anisotropic Eliashberg theory in PBEsol run on B5 C1 N4 (I4̄) finished: Tc (aniso. Eliashberg) = 44.1 K
DFT-r2SCAN run on intermetallic Ti₇Ta (Amm2) finished: density ρ = 6.16 g/cc, atomization energy per atom = 5.04 eV per atom, density of states at the Fermi energy = 0.956 per eV per atom
DFT-r2SCAN run on lithium aluminum niobium nitride LiAl₂NbN₄ (P2₁), (101̄)-oriented surface finished: surface energy = 1.74 J/m2
DFT-r2SCAN run on magnesium nickel germanide MgNi₂Ge (Fm3̄m) finished: modulus of elasticity in shear = 47 GPa, modulus of elasticity = 126 GPa
DFT-HSE06 run on Ag3Cu3Pa4Ta2N12 (P-62m) finished: volume = 15.2 Å^3/atom
r2SCAN+rVV10 run on ordered In₀.₅Ga₀.₅S (P6₃mc) finished: bulk modulus = 33 GPa
r2SCAN+U run on hafnium molybdenum oxide HfMo₂O₅ (Cmcm) finished: net spin moment = 0.00 μB per atom
HSE06+D3 run on Ir1 Si1 Te3 (R3̄) finished: calculated VBM–CBM gap = 0.50 eV
DFT-r2SCAN run on intermetallic MgNiGa₂Al₁₁ (I4mm) finished: density ρ = 3.66 g/cc, atomization energy per atom = 3.51 eV per atom, density of states at the Fermi energy = 0.364 per eV per atom
r2SCAN+rVV10, for the best-conducting or the mean polarisation run on As1 La1 Sb9 (P4/nmm) (remark: above a zero of ε1 at 5.39 eV that is too damped to count) finished: lowest plasmon excitation energy (polarization-averaged or polarized along the best-conducting direction) = 15.95 eV
r2SCAN+U run on Ba3Mn7O10 (Pmmn) finished: net spin moment = 0.00 μB per atom
r2SCAN with the gap of HSE06, with independent particles run on Bi1 Ca1 Cl1 O2 (Pnma) finished: extinction coefficient κ of the film at a wavelength of 193 nm = 0.80, 193 nm refractive index (RI) of the film = 2.41
DFT-r2SCAN run on intermetallic GdMnNi₄ (F4̄3m) finished: largest site-resolved magnetic moment = 7.10 Bohr magnetons, net magnetization = 0.20 T, abs((N_↑ − N_↓)/(N_↑ + N_↓)) at EF = 74 %, energetic preference for ferromagnetism over the lowest-lying alternative ordering = -42 meV per magnetic atom
DFT-HSE06 run on C1 Ga1 Ge1 N1 (R3m), temperature: 300, grain: 20 finished: lattice thermal conductivity along the most conductive direction at 300 K from the Boltzmann transport equation with HSE06 = 161.37 W/(m·K), isotopically pure mean κL at 300 K (HSE06, BTE) = 237.02 W/(m·K), HSE06-BTE ratio of four-phonon to total scattering for heat-conducting modes at T = 300 K = 2.7 %, phonon MFP at 50% of cumulative κL at 300 K from the HSE06 Boltzmann transport equation = 254.2 nm, lattice thermal conductivity along the a axis at 300 K from the Boltzmann transport equation with HSE06 = 161.37 W/(m·K), κL along b at 300 K (BTE, HSE06) = 161.37 W/(m·K)
SCAN run on sodium ruthenium oxide NaRuO₂ (Fd3̄m) finished: volume = 10.6 Å^3/atom [measured: NaRuO2 (R-3m): volume = 10.84 Å³/atom (diffraction)]
DFT-r2SCAN run on Tl2HgSnS4 (I-42m) finished: bulk modulus = 28 GPa
DFT-r2SCAN run on GaAl3As4 (P-43m) finished: net spin moment = 0.00 μB per atom
DFT-r2SCAN run on titanium molybdenum ruthenium telluride TiMoRuTe (P4/nmm) finished: net spin moment = 0.00 μB per atom
DFT-r2SCAN run on HfNbO3N (P21) finished: modulus of elasticity in shear = 110 GPa, modulus of elasticity = 282 GPa
r2SCAN+rVV10 run on AgMg2AlSe4 (I-42m) finished: calculated VBM–CBM gap = 2.38 eV
phonons alone in r2SCAN, at 300 K run on erbium nickel zinc silicide ErNiZnSi₂ (P4/nmm) finished: electron λ_mfp(300 K) = 12.2 nm
r2SCAN+U run on radium uranium oxide Ra₂U₂O₇ (Imma) finished: formation energy = -3.47 eV per atom
DFT-r2SCAN run on Ba1 O3 Sb1(21̄1̄3) surface (R3̄) finished: surface energy = 0.35 J/m2
DFT-HSE06 run on Ba1 O7 P2 Pd1 (Pnma) finished: calculated min. direct gap = 3.28 eV, calculated band gap including spin-orbit coupling = 3.23 eV